r²SCAN+rVV10 predicts that Co6Ru2FeLa3 (C2/m) has an atomic volume of 19 Å³/atom.

MACE-MPA-0 (machine-learned potential) predicts that SnRh2Ba (R-3m) has an atomic volume of 26 Å³/atom.

DFT-PBEsol predicts that cubic Pt3Zr (+1.5% biaxial strain in the (001) plane) has an atomic volume of 16 Å³/atom. Experiment gives unstrained Pt3Zr (Pm-3m) a volume of 15.88 Å³/atom (diffraction).

SCAN+rVV10 gives o-hafnium oxide (Pca2_1) (+1% biaxial strain in the (100) plane) an atomic volume of 11 Å³/atom. In the lab, unstrained HfO2 (P21/c) shows a volume of 11.53 Å³/atom (diffraction).

DFT-HSE06 gives L12 GaFe3 (Pm-3m) an atomic volume of 13 Å³/atom. In the lab, it shows a volume of 12.67 Å³/atom (diffraction).

DFT-HSE06 predicts that GaZnMg4 (I422) has an atomic volume of 20 Å³/atom.

DFT-PBEsol gives fcc calcium (Fm-3m) (+1.5% uniaxial strain along [111]) an atomic volume of 41 Å³/atom. In the lab, unstrained Ca (Fm-3m) shows a volume of 43.34 Å³/atom (diffraction).

DFT-r2SCAN predicts that NaBeSb (P63/mmc) has an atomic volume of 23 Å³/atom. Experimentally, it has a volume of 23.10 Å³/atom (diffraction).

rVV10 gives SbSeBr (antimony selenobromide) (P3m1) an atomic volume of 31 Å³/atom.

PET-OMat-S (machine-learned potential) predicts that CrTaC (P3m1) (-0.75% biaxial strain in the (11-20) plane) has an atomic volume of 12 Å³/atom.

DFT-r2SCAN predicts that Al2Zn6MgLi3 (R3m) has an atomic volume of 16 Å³/atom.

DFT-HSE06 gives Pd2LaCaAs2 (P-3m1) (+2.4% uniaxial strain along [11-20]) an atomic volume of 22 Å³/atom.

DFT-r2SCAN predicts that α-cristobalite-like carbon dioxide (P4_12_12) has an atomic volume of 8 Å³/atom. In the lab, CO2 (Pa-3) shows a volume of 14.82 Å³/atom (150 K, diffraction).

MACE-MPA-0 (machine-learned potential) gives AlGa4P4As (Imm2) (-1.6% biaxial strain in the (010) plane) an atomic volume of 21 Å³/atom.

DFT (LDA) predicts that PdPtHf2 (P4/mmm) has an atomic volume of 17 Å³/atom.

DFT-HSE06 gives PbZnF6 (R-3) (+2% uniaxial strain along [1-100]) an atomic volume of 15 Å³/atom. When unstrained PbZnF6 (R-3) is measured, the volume is 13.86 Å³/atom (diffraction).

DFT-HSE06 predicts that SnPb2GeAs4 (I-4) has an atomic volume of 28 Å³/atom.

PET-OMAD-S (machine-learned potential) predicts that KNaS (P4/nmm) has an atomic volume of 27 Å³/atom.

DFT-PBEsol predicts that Zn3BeTeS3 (Cm) has an atomic volume of 20 Å³/atom.

HSE06+D3 gives YTeI (Pmmn) an atomic volume of 39 Å³/atom.

DFT-PBEsol predicts that CaSrO4 (C2) has an atomic volume of 14 Å³/atom.

DFT-PBEsol predicts that Al2InBN4 (P-42m) (+3.6% uniaxial strain along [001]) has an atomic volume of 10 Å³/atom.

r²SCAN+rVV10 gives Bi2SnSe2Te2 (R3m) an atomic volume of 31 Å³/atom.

DFT-PBEsol gives Sn3Pb3S2Se4 (C2) (+1% biaxial strain in the (010) plane) an atomic volume of 27 Å³/atom.

DFT-r2SCAN gives Ba2TiSnS6 (Fm-3m) an atomic volume of 24 Å³/atom.

DFT-r2SCAN predicts that GaSc7N8 (I4/mmm) has an atomic volume of 11 Å³/atom.

r²SCAN+rVV10 predicts that AlZn3Ni4 (I4/mmm) (at 5 GPa) has an atomic volume of 11 Å³/atom.

DFT-PBEsol gives ZnSc4P4S (R3m) an atomic volume of 24 Å³/atom.

DFT-r2SCAN gives Pt3K2Te4 (Fmmm) an atomic volume of 31 Å³/atom.

HISS gives NiCuAg8 (Cmmm) an atomic volume of 16 Å³/atom.

DFT (LDA) gives BiNaSeTe (R3m) an atomic volume of 28 Å³/atom.

DFT-r2SCAN predicts that MgRb4P2 (R-3m) has an atomic volume of 41 Å³/atom.